Calculated properties

r2SCAN+rVV10 shifted to the HSE06 gap run on C4H14CaN2O7 in P-1 finished: RI at 589 nm (48° from the c axis) = 1.49, 589 nm refractive index along an indicatrix axis inclined at 27° to a = 1.57, real part of the refractive index at 589 nm with the electric field 46° off the b axis = 1.59
r2SCAN+rVV10 shifted to the HSE06 gap run on BiSb3Te3S3 in Cm finished: 589 nm refractive index along an indicatrix axis inclined at 10° to a = 5.15, n (E ∥ b, λ = 589 nm) = 5.93, refractive index at 589 nm for light polarized nearly perpendicular to the ab plane = 6.05
r2SCAN shifted to the HSE06 gap run on KPrF4 in Pnma finished: refractive index n along [100] at λ = 589 nm = 1.52, n (E ∥ b, λ = 589 nm) = 1.53, real part of the refractive index for E ∥ c at 589 nm = 1.53
r2SCAN shifted to the HSE06 gap + spin-orbit coupling run on CsBiMgTe3 in P21/m finished: n (E ∥ b, λ = 589 nm) = 2.66, 589 nm refractive index along an indicatrix axis inclined at 15° to a = 3.16, RI at 589 nm (35° from the c axis) = 3.44
r2SCAN+rVV10 shifted to the HSE06 gap run on Sn4TeS3 in Pmn21 finished: refractive index n along [100] at λ = 589 nm = 5.15, n (E ∥ b, λ = 589 nm) = 3.35, real part of the refractive index for E ∥ c at 589 nm = 4.07
r2SCAN shifted to the HSE06 gap run on La2AgPdO6 in P-1 finished: 589 nm refractive index along an indicatrix axis inclined at 41° to a = 2.73, RI at 589 nm (39° from the c axis) = 3.49, RI at 589 nm (51° from the c axis) = 3.75
r2SCAN shifted to the HSE06 gap run on Sr6Cu(CN2)2N3 in P21/c finished: RI at 589 nm (39° from the c axis) = 2.15, 589 nm refractive index along an indicatrix axis inclined at 41° to a = 2.28, n (E ∥ b, λ = 589 nm) = 2.56
r2SCAN+rVV10 shifted to the HSE06 gap run on Cs3PdCl7 in P4/mbm finished: index of refraction at 589 nm for light polarized perpendicular to the c-axis = 2.18, real part of the refractive index for E ∥ c at 589 nm = 2.09
r2SCAN shifted to the HSE06 gap run on NaCuMgSe2 in P2/c finished: 589 nm refractive index along an indicatrix axis inclined at 38° to a = 2.31, RI at 589 nm (49° from the c axis) = 2.33, n (E ∥ b, λ = 589 nm) = 2.36
r2SCAN shifted to the HSE06 gap run on Bi2ZnZrO6 in R3 finished: index of refraction at 589 nm for light polarized perpendicular to the c-axis = 2.40, real part of the refractive index for E ∥ c at 589 nm = 2.32
r2SCAN+rVV10 shifted to the HSE06 gap run on Cs3NaAg2Bi2 in Pm finished: 589 nm refractive index along an indicatrix axis inclined at 29° to a = 3.44, n (E ∥ b, λ = 589 nm) = 4.08, RI at 589 nm (42° from the c axis) = 4.97
r2SCAN+rVV10 shifted to the HSE06 gap run on PtAt2Br2 in Cmmm finished: refractive index n along [100] at λ = 589 nm = 2.61, n (E ∥ b, λ = 589 nm) = 4.62, real part of the refractive index for E ∥ c at 589 nm = 5.33
r2SCAN+rVV10 shifted to the HSE06 gap run on C28H28Br2Cd2N4O10 in P-1 finished: 589 nm refractive index along an indicatrix axis inclined at 44° to a = 1.52, real part of the refractive index at 589 nm with the electric field 4° off the b axis = 1.83, RI at 589 nm (46° from the c axis) = 1.87
r2SCAN shifted to the HSE06 gap run on CaMg5P4 in P-3m1 finished: index of refraction at 589 nm for light polarized perpendicular to the c-axis = 3.00, real part of the refractive index for E ∥ c at 589 nm = 3.13
r2SCAN shifted to the HSE06 gap run on NaAg2PO4 in I-42m finished: index of refraction at 589 nm for light polarized perpendicular to the c-axis = 1.84, real part of the refractive index for E ∥ c at 589 nm = 1.87
r2SCAN+U shifted to the HSE06 gap run on LiBaCeCl6 in P-31c finished: index of refraction at 589 nm for light polarized perpendicular to the c-axis = 1.62, real part of the refractive index for E ∥ c at 589 nm = 1.61
r2SCAN+rVV10 shifted to the HSE06 gap run on RbPuGe2Cl8 in P-1 finished: 589 nm refractive index along an indicatrix axis inclined at 40° to a = 1.74, RI at 589 nm (15° from the c axis) = 1.80, real part of the refractive index at 589 nm with the electric field 40° off the b axis = 1.85
r2SCAN shifted to the HSE06 gap run on γ-magnesium hydride in Pbcn finished: refractive index n along [100] at λ = 589 nm = 1.91, n (E ∥ b, λ = 589 nm) = 1.93, real part of the refractive index for E ∥ c at 589 nm = 1.93; vs experiment: MgH2 (alpha, rutile type, P42/mnm): refractive index 1.95 (at 589.3 nm, in the basal plane, optical measurement), refractive index 1.96 (at 589.3 nm, along c, optical measurement)
r2SCAN shifted to the HSE06 gap run on CuPS3 in C2/m finished: n (E ∥ b, λ = 589 nm) = 2.53, RI at 589 nm (51° from the c axis) = 2.74, 589 nm refractive index along an indicatrix axis inclined at 16° to a = 2.88
r2SCAN shifted to the HSE06 gap run on AlTa3(PO4)6 in R3 finished: index of refraction at 589 nm for light polarized perpendicular to the c-axis = 1.73, real part of the refractive index for E ∥ c at 589 nm = 1.72
r2SCAN+rVV10 shifted to the HSE06 gap run on C4H10N4O2 in C2/c finished: RI at 589 nm (4° from the c axis) = 1.53, refractive index (589 nm, nearly ⊥ bc plane) = 1.62, n (E ∥ b, λ = 589 nm) = 1.84
r2SCAN+U shifted to the HSE06 gap run on Ce2I3Cl3 in P-6 finished: index of refraction at 589 nm for light polarized perpendicular to the c-axis = 2.06, real part of the refractive index for E ∥ c at 589 nm = 2.11
r2SCAN shifted to the HSE06 gap run on Li5GaO4 (pentalithium gallate) in Pbca finished: refractive index n along [100] at λ = 589 nm = 1.69, n (E ∥ b, λ = 589 nm) = 1.67, real part of the refractive index for E ∥ c at 589 nm = 1.68
r2SCAN+rVV10 shifted to the HSE06 gap run on Re2OCl8 in C2/m finished: RI at 589 nm (23° from the c axis) = 1.47, 589 nm refractive index along an indicatrix axis inclined at 16° to a = 2.50, n (E ∥ b, λ = 589 nm) = 2.60
r2SCAN+rVV10 shifted to the HSE06 gap run on C20H18F8I2N4O2 in P-1 finished: RI at 589 nm (57° from the c axis) = 1.56, 589 nm refractive index along an indicatrix axis inclined at 35° to a = 1.76, real part of the refractive index at 589 nm with the electric field 26° off the b axis = 1.94
r2SCAN shifted to the HSE06 gap + spin-orbit coupling run on K4Ac3BiO8 in R-3m finished: index of refraction at 589 nm for light polarized perpendicular to the c-axis = 2.09, real part of the refractive index for E ∥ c at 589 nm = 1.95
r2SCAN shifted to the HSE06 gap run on LaYCu2O4 in P-3m1 finished: index of refraction at 589 nm for light polarized perpendicular to the c-axis = 2.19, real part of the refractive index for E ∥ c at 589 nm = 2.03
r2SCAN shifted to the HSE06 gap run on Li2ZrWN4 in Pmn21 finished: refractive index n along [100] at λ = 589 nm = 2.84, n (E ∥ b, λ = 589 nm) = 2.51, real part of the refractive index for E ∥ c at 589 nm = 2.67
r2SCAN+U shifted to the HSE06 gap run on CoSb(PO4)2 in P-1 finished: 589 nm refractive index along an indicatrix axis inclined at 33° to a = 1.79, RI at 589 nm (36° from the c axis) = 1.84, real part of the refractive index at 589 nm with the electric field 39° off the b axis = 1.84
r2SCAN+rVV10 shifted to the HSE06 gap run on K2ScP2S7 in P-1 finished: real part of the refractive index at 589 nm with the electric field 41° off the b axis = 2.18, RI at 589 nm (52° from the c axis) = 2.30, 589 nm refractive index along an indicatrix axis inclined at 40° to a = 2.33
r2SCAN+rVV10 shifted to the HSE06 gap run on Rb2CaEuBi2 in P-4m2 finished: index of refraction at 589 nm for light polarized perpendicular to the c-axis = 2.76, real part of the refractive index for E ∥ c at 589 nm = 2.62
r2SCAN shifted to the HSE06 gap run on AgAlO2 in R3m finished: index of refraction at 589 nm for light polarized perpendicular to the c-axis = 2.19, real part of the refractive index for E ∥ c at 589 nm = 2.33